Computed values

GW (G0W0 from PBE) predicts that CaF2 (space group Fm-3m) (+1% uniaxial strain along [001], other dimensions held) has a calculated Eg of 10.33 eV. Measurements on unstrained CaF2 (Fm-3m) find an optical gap of 11.11 eV (single crystal, synchrotron normal-incidence reflectance).
r2SCAN predicts that SrMg4Zr (space group P-6m2, No. 187) has a density of states within about 0.4 eV of the Fermi energy of 0.924 states/eV per atom.